compound, symmetry, case, method, remark, result, lab value
RuCoIrSi6, I4mm, -, MACE-MPA-0 (machine-learned potential), -, bulk modulus 171 GPa, -
Ru3Ir5, Amm2, (001) plane strained biaxially by -1.2%, PBEsol, -, volume 13.6 Å³/atom, -
Ga4P2SbAs, Cm, (001) plane strained biaxially by -2.4%, PET-OMAD-S (machine-learned potential), -, volume 22.0 Å³/atom, -
MnZn4, Im-3m, "+2% [001] uniaxial strain, lateral dimensions fixed", PBE, not the ground state; doubtful, density of states within about 0.4 eV of the Fermi level 0.719 states/eV per atom, -
ordered AlP0.8As0.2, R3m, with the lattice vectors of Ga5P4As, PBE, -, lowest optical phonon at the zone centre (negative if imaginary) 63.06 cm⁻¹; mean electronic relative permittivity 8.375, -
Ta2ReMoP4, P3m1, -, PET-OMat-S (machine-learned potential), -, lowest optical phonon at the zone centre (negative if imaginary) 91.89 cm⁻¹, -
ScLuO3, P2_1/m, -, PBEsol, -, lowest optical phonon at the zone centre (negative if imaginary) 82.30 cm⁻¹; mean electronic relative permittivity 4.636; long-wavelength refractive index (mean over directions) 2.153, -
Pb2CdCl6, P3m1, -, LDA, -, hole mass (harmonic mean over directions) 0.946 m_e; shear modulus (Hill average) 9.53 GPa; Young's modulus (Hill average) 25.28 GPa; elastic constant C11 44.30 GPa; elastic constant C12 24.57 GPa, -
CaMnO2, C2/m, "(001) biaxial strain, ε∥ = -2.4%, ε⊥ = 0", PBE, -, "largest spin moment on one atom 4.395 μB; energy relative to the unstrained cell 14.93 meV/atom; mean in-plane stress, positive in tension -7.990 GPa", -
Sr2AsH, P4/mmm, -1% biaxial strain in the (001) plane, PBE, -, lattice constant a 5.045 Å; lattice constant c 4.124 Å; density 3.974 g/cm³; mean distance to the nearest neighbour 2.706 Å; shortest distance from As to its first shell of neighbours 3.258 Å; longest distance from As to its first shell of neighbours 3.258 Å, -
TiW, Cmmm, (001) plane strained biaxially by +1%, PBEsol, -, longest distance from Ti to its first shell of neighbours 2.779 Å; strain normal to the (001) plane -1.113 %, -
WSSe, P-3m1, -, rev-vdW-DF2, -, volume 19.2 Å³/atom, -
NbMoS3Se, -, "two-dimensional (2D) nanosheet, -1.5% uniaxial strain along the shortest lattice vector", GFN1-xTB (tight binding), -, "density of states within about 0.2 eV of the Fermi level 0.802 states/eV per atom; energy relative to the unstrained cell 1.305 meV/atom; uniaxial stress, positive in tension -1.028 N/m", -
Cd2SbCl, R-3m, -, PBE, -, calculated band gap 0.00 eV, -
rock-salt InP, -, -, PET-OMat-S (machine-learned potential), -, formation energy 0.02 eV/atom, "InP (F-43m): formation enthalpy -0.364 eV per atom (give or take 0.023, from red phosphorus, at 298 K, by solution calorimetry in liquid tin)"
MgSc2SiO6, P-6m2, -, MACE-MPA-0+D3(BJ) (machine-learned potential), without LO-TO splitting, highest zone-center phonon 1031 cm-1, -